| formula | symmetry | system | observed | functional | remark | calculated energy band gap [eV] |
|---|---|---|---|---|---|---|
| Cs₃RbCl₄ | Im3̄m, no. 229 | - | - | vdW-DF-cx | - | 5.34 |
| 4H-zinc(II) sulfide | - | (112̄0)-oriented surface, thickness t = 7.6 Å | bulk ZnS (4H, P63mc): band gap 3.85 eV | PBE0 | - | 4.59 |
| zinc(II) selenide (ZnSe) | I4̄m2, no. 119 | - | ZnSe (phase not stated): band gap 2.7 eV (300 K, direct; zincblende and wurtzite not distinguished) | HSE06@PBE | - | 2.29 |
| PtHg₂GaPb₂ | R3̄m, no. 166 | (112̄0)-oriented surface, thickness t = 7.1 Å | - | DFT (PBE) | - | 0.00 |
| zincblende cadmium telluride | - | - | band gap 1.56 eV (bulk) | GLLB-SC | - | 1.23 |
| ScAg₂Al | Fm3̄m, no. 225 | (110)-oriented surface, thickness t = 6.9 Å | - | DFT (PBE) | - | 0.00 |
| HfZrS4 | P21/m | (010) surface, 3.8 Å film | - | hybrid DFT (HSE06) | - | 2.74 |
| Sc₂Sb₆SeSTe₁₀ | - | two-dimensional (2D) nanosheet | - | hybrid DFT (HSE06) | doubtful: the step to a band edge, which was taken from another method's bands, may not hold here | 1.12 |
| zircon-type lanthanum vanadate | - | - | LaVO4 (P21/c): optical gap 3.4 eV (roughly, from a Tauc plot that assumes an indirect gap, at room temperature, by diffuse reflectance, on a polycrystal) | HSEsol | - | 4.49 |
| boron nitride (BN) | P6̄m2, no. 187 | - | optical gap 6.04 eV (deep-UV cryogenic micro-photoluminescence of the exciton) | optB88-vdW | - | 4.40 |
| alpha-AgF2 | Pbca | - | band gap 2.2 eV (alpha-AgF2, ceramic, spectroscopic ellipsometry) | vdW-DF | - | 0.00 |
| Ba₃P₄ | Fdd2, no. 43 | (010)-oriented surface, thickness t = 13.8 Å | - | PBE+D4 | - | 0.58 |
| TaSe2 | P63/mmc | sheet, 5 layers | bulk TaSe2 (P63/mmc): band gap 0 eV (a metal, no gap) | DFT (PBE) | - | 0.00 |
| Ba3Al2Si2 | Immm | - | - | DFT (r2SCAN) | - | 0.00 |
| In₂PAs | P3m1, no. 156 | (112̄0)-oriented surface, thickness t = 8.4 Å | - | DFT (PBE) | - | 1.47 |
| lanthanum copper oxysulfide (LaCuOS) | P4/nmm, no. 129 | (100)-oriented surface, thickness t = 4.0 Å | bulk LaCuOS (ZrCuSiAs type, P4/nmm): band gap 3.1 eV | RPBE | - | 1.38 |
| Ga₂SeS | P3m1, no. 156 | two-dimensional (2D) nanosheet, thickness of 3 layers | - | PBE+D3(BJ) | - | 1.37 |
| hafnium dioxide (HfO₂) | - | slab model of the (100) surface, slab thickness of about 8 Å | - | DFT (PBEsol) | - | 4.03 |
| Al2InGaP4 | Pm | - | - | DFT (PBEsol) | - | 1.24 |
| MgCuO₂ | Amm2, no. 38 | - | - | HSEsol | - | 0.00 |
| diamond (carbon) | - | - | band gap 5.5 eV (diamond, 300 K) | GW (G₀W₀@PBE) | - | 5.44 |
| Ga₂TeSe | P6₃mc, no. 186 | two-dimensional (2D) nanosheet, 1-layer | GaTe0.5Se0.5 (alloy, monoclinic, C2/m): band gap 1.8 eV (nanostructure, photoluminescence) | HSE06@PBE | - | 1.99 |
| SnPt₃S₂Se₆ | - | two-dimensional (2D) nanosheet | - | HSE03 | - | 1.65 |
| zinc-blende GaP | F-43m | - | band gap 2.24 eV (300 K) | DFT (PBE) | - | 1.58 |